HSE06@PBE run on ordered W₀.₇₅Mo₀.₂₅O₃ (I4mm), under 6 GPa pressure finished: calculated electronic band gap = 2.0 eV
vdW-DF-cx run on ordered Hf₀.₅Zr₀.₅Se₅, atomically thin sheet, -0.5% in-plane biaxial strain finished: calculated electronic band gap = 0.0 eV
HSE06@PBE run on ordered Sn₀.₁Si₀.₄Ge₀.₅ (Cm), uniaxial strain ∥ [001]: -3%, transverse dimensions constant finished: calculated electronic band gap = 0.7 eV
AM05 run on zinc-blende InAs (F-43m), +3% biaxial strain in the (110) plane, other dimensions held finished: calculated electronic band gap = 0.0 eV; vs lab value: unstrained InAs (cubic, F-43m): band gap 0.36 eV (300 K)
GW (G0W0 from PBE) run on tungsten disulphide (P6₃/mmc), -2.4% axial strain in the [112̄0] direction (remark: doubtful: the step to a band edge, which was taken from another method's bands, may not hold here) finished: calculated electronic band gap = 1.3 eV; vs lab value: unstrained WS2 (P63/mmc): band gap 1.3 eV (approximate)
HSE06@PBE run on Mg₂PBr (P6̄m2), +1.5% [11̄00]/[112̄0] shear strain finished: calculated electronic band gap = 1.6 eV
vdW-DF-cx run on LiScS₂ (P3m1), +1.5% biaxial strain parallel to (0001), zero out-of-plane strain finished: calculated electronic band gap = 0.8 eV
DFT-PBEsol run on ScAuSi (P-6m2) finished: calculated electronic band gap = 0.0 eV
LAK run on Hf3ZrCN3 (Pmm2) finished: calculated electronic band gap = 0.0 eV
HSE06@PBE run on lead metastannate (Amm2) finished: calculated electronic band gap = 2.1 eV; vs lab value: PbSnO3 (Fd-3m): band gap 2.8 eV (powder, UV-vis diffuse reflectance)
HSE06@PBE run on BaAl₂ZrO₆ (R32), under 12 GPa pressure finished: calculated electronic band gap = 5.0 eV
HSE06@PBE run on Ga5AlP6 (Cm) finished: calculated electronic band gap = 2.2 eV
PBEsol+D3(BJ) run on Mg2Al2O5 (P-1) finished: calculated electronic band gap = 3.2 eV
r2SCAN+rVV10 run on TlBiMo₂O₆ (Pmm2), -1.5% (100) biaxial strain finished: calculated electronic band gap = 0.0 eV
DFT-PBEsol run on Zn2InAl3O8 (R-3m) finished: calculated electronic band gap = 2.7 eV
hybrid DFT (HSE06) run on niobium pentachloride (I4/m) finished: calculated electronic band gap = 2.7 eV; vs lab value: NbCl5 (C2/m): band gap 2.7 eV
r2SCAN+rVV10 run on YAlInN₃ (P3m1) finished: calculated electronic band gap = 2.0 eV
DFT-PBE run on InGaAlSb₃ (P3m1), +6.75% [11̄00]/[0001] shear strain finished: calculated electronic band gap = 0.0 eV
LAK run on Si₂C₃ (I4̄m2), +2.4% axial strain in the [001] direction finished: calculated electronic band gap = 1.8 eV
revPBE run on aluminium phosphate (I4̄), -1.2% axial strain in the [110] direction finished: calculated electronic band gap = 6.0 eV; vs lab value: unstrained AlPO4 (phase not stated): optical gap 8.1 eV
GW (G0W0 from PBE) run on ordered Ge₀.₂₅Si₀.₇₅ (R3m), -2.4% (0001) biaxial strain finished: calculated electronic band gap = 0.8 eV
hybrid DFT (HSE06) run on cubic Cs3AlF6 (Fm-3m), +1% uniaxial strain along [111] finished: calculated electronic band gap = 8.7 eV
DFT-PBE run on beta-tin(II) telluride (remark: doubtful: the gap is so narrow that the bands may be crossed or inverted) finished: calculated electronic band gap = 0.1 eV; vs lab value: band gap 0.3 eV (0 K)
DFT-PBE run on Sr₂HfRuO₆ (P4/mmm), -2.4% (100) biaxial strain finished: calculated electronic band gap = 0.0 eV